Simulation summary

According to hybrid DFT (HSE06), cubic Y₄AuTe₃ (#221) has a theoretical band gap of 0.00 eV.

At the G0W0 with spin-orbit coupling level, cubic BAs (F-43m) shows a theoretical band gap of 2.00 eV. In the lab, it shows a band gap of 1.82 eV (cubic (zinc blende), single crystal, 300 K, UV-visible absorption).

According to DFT (r2SCAN), rhombohedral LiAl₂NbO₆ (#146) has a theoretical band gap of 4.17 eV.

At the DD-r²SCANH with spin-orbit coupling level, orthorhombic Ca₃MoN₄ (#31) shows a theoretical band gap of 4.34 eV.

According to vdW-DF-cx, monoclinic Hg₈In (#12) has a theoretical band gap of 0.00 eV.

At the hybrid DFT (HSE06) level, monoclinic Gd₅Te₇ (#12) shows a theoretical band gap of 0.00 eV.

According to hybrid DFT (HSE06), Sr4Nb2O9 (P-3c1) has a theoretical band gap of 5.41 eV.

At the DFT (PBEsol) level, cubic MgHf₃N₄ (#221) shows a theoretical band gap of 0.00 eV.